Simulation summary

formula & space group & case & experiment & theory & remark & result \\
\hline
VSn2S2Se4 & C2/m, monoclinic & isolated sheet, 1L & - & PBE+D3(BJ) & - & cleaving energy 0.4 J/m^2 \\
Ti2CN & R-3m, rhombohedral & - & - & r²SCAN & - & unit-cell parameter a 3.023 Å; lattice constant c 14.86 Å; theoretical density 5.160 g/cm3; average distance from each atom to its closest neighbor 2.136 Å; minimum distance between any two atoms 2.133 Å \\
InGaSeTe & - & neutral In-site vacancy (V_{In}) in a sheet, 36 atoms per supercell, pure elements as reference & - & PET-OMAD-S (machine-learned potential) & - & E_f 1.8 eV \\
PtPdSi2(100) slab & Pmn21, orthorhombic & 5.3 Å thin film & - & PBEsol & - & average distance from each atom to its closest neighbor 2.387 Å; geometric slab thickness excluding atomic radii 3.379 Å; minimum distance between any two atoms 2.368 Å \\
AuBe & P213 & (001) surface, 9.3 Å film & - & r²SCAN & doubtful & electronic density of states near the Fermi level (within about 0.2 eV) 0.255 states/eV per atom \\
Ga6P3Sb2As & P1, triclinic & substitutional In on the Ga site (In_{Ga}) (site 1 of 3), 1 out of 18 & - & PBE & - & substitutional energy 0.4 eV \\
TaNb3(110) slab & Fm-3m, cubic & 7.0 Å thin film & - & WC & - & electron work function 5.0 eV \\
TiIrSi2(010) slab & P21/m, monoclinic & 6.0 Å thin film & - & r²SCAN & - & electronic density of states near the Fermi level (within about 0.2 eV) 0.623 states/eV per atom \\
Al4N3F3(100) slab & C2, monoclinic & 12.3 Å thin film & - & HSE06@PBE & - & theoretical Eg 2.8 eV \\
In5GaAs6 & Amm2, orthorhombic & neutral In-site vacancy (V_{In}) (next to 6 As), 24 atoms per supercell, pure elements as reference & - & PBEsol & - & E_f 0.8 eV \\
SbCrO3 & R32, rhombohedral & - & - & PBE & - & maximum spin magnetic moment on a single atom 2.847 μ_B \\
TaNbN2 & Pmm2, orthorhombic & neutral Nb-site vacancy (V_{Nb}), supercell size: 32 atoms & - & PBE & - & electronic density of states near the Fermi level (within about 0.4 eV) 0.222 states/eV per atom \\
red zinc diphosphide(001) slab & - & 4.6 Å thin film & bulk ZnP2 (P41212): smallest direct gap 2.46 eV (optical spectra) & PBE & - & theoretical Eg^dir 1.893 eV \\
MoWSi4(100) slab & Cmmm, orthorhombic & 4.5 Å thin film & - & PBEsol & - & average distance from each atom to its closest neighbor 2.518 Å; geometric slab thickness excluding atomic radii 2.435 Å; minimum distance between any two atoms 2.514 Å \\
In2Al3PAs4(010) slab & Imm2, orthorhombic & 8.2 Å thin film & - & PET-OMAD-S+D3(BJ) (machine-learned potential) & - & surface energy per unit area 1.0 J/m^2 \\
Ni5Te8 & P-3m1, trigonal & substitutional Co on the Ni site (Co_{Ni}) (site 3 of 3), 1 out of 10 & - & PBE & - & unit-cell parameter a 7.839 Å; lattice constant c 5.372 Å; mean distance between the dopant and its 8 nearest neighbours 2.622 Å; relative change in volume per atom 0.407 % \\